First-principles data

FeCl₂ [R3̄m] by PW91 => net magnetization 1.33 Bohr magnetons per atom; vs experiment: saturation moment per atom 1.467 μB (single crystal, in a saturating field, 4.2 K, saturation magnetisation above the metamagnetic transition)
Ni₂Co₅Fe₇ [Cmmm] by optB88-vdW => net magnetization 2.07 Bohr magnetons per atom
ZrTi₃CrN₅ [I4mm] by HSE06 => net magnetization 0.22 Bohr magnetons per atom
Cr₃VO₄Br₄, two-dimensional structure by PBE (remark: doubtful) => net magnetization 0.92 Bohr magnetons per atom
FeNi (100) surface [Pmmn], 7.5 Å slab by PBEsol => net magnetization 1.67 Bohr magnetons per atom
Ni₂Fe₅ [C2/m] by WC => net magnetization 1.79 Bohr magnetons per atom
Co, (001) film, about 12 Å thick, with Cu for the outermost Co by PBE => net magnetization 1.18 Bohr magnetons per atom
CrZrCN (112̄0) surface [P3m1], 9.1 Å slab by LDA => net magnetization 0.00 Bohr magnetons per atom
Co₂Fe (0001) surface [P3̄m1], 12.3 Å slab by optB88-vdW => net magnetization 1.95 Bohr magnetons per atom
FeNi2 [P2/m], (001) surface, 6.0 Å film by PBEsol => net magnetization 1.41 Bohr magnetons per atom
CoFe₂Mn (110) surface [P4mm], 4.0 Å slab by PBEsol => net magnetization 2.76 Bohr magnetons per atom
Fe2CoNi [Cmcm] by PBEsol => net magnetization 1.93 Bohr magnetons per atom